Compound  Symmetry  System  Method  Remark  Result  expt.
SiGeO<sub>4</sub>  P2/c  -  PET-OMat-S (machine-learned potential)  -  Tr(κ<sub>L</sub>)/3 at 300 K 22.37 W/(m K); average lattice thermal conductivity of the isotopically pure crystal at 300 K 23.14 W/(m K)  -
LaSc<sub>2</sub>Ga<sub>3</sub>  P4/mmm  -0.8% biaxial strain in the (001) plane  PBEsol  -  lowest optical phonon frequency at Γ (imaginary shown as negative) 80.05 cm^-1  -
rhombohedral potassium niobate  -  +2.4% biaxial strain in the (11-20) plane  PBEsol  without LO-TO splitting  ω<sub>max</sub>(Γ) 593 cm^-1  unstrained KNbO3 (R3m): highest zone-centre phonon 600 cm⁻¹ (A1(TO) frequency)
MgZnIn4O8  F-43m  -  HSE06  -  theoretical direct band gap 3.247 eV  -
Zr2TiNbN4  I4/mmm  -  PBEsol  without LO-TO splitting  ω<sub>max</sub>(Γ) 614 cm^-1  -
Nb<sub>4</sub>Mo<sub>3</sub>Ir  Pmmm  -  r2SCAN  -  volume per atom 16.5 Å3/atom  -
Sc<sub>2</sub>SnSe<sub>5</sub>  P-1  -  rVV10  -  enthalpy of formation -1.02 eV/atom  -
Zr<sub>2</sub>CoNi  P2<sub>1</sub>/m  at 4 GPa  PBEsol+DMFT  -  largest persistent d-electron local moment in the paramagnet 0.050 μ_B; largest instantaneous d-electron local moment 1.418 μ_B; quasi-particle mass in units of the bare band mass 1.095  -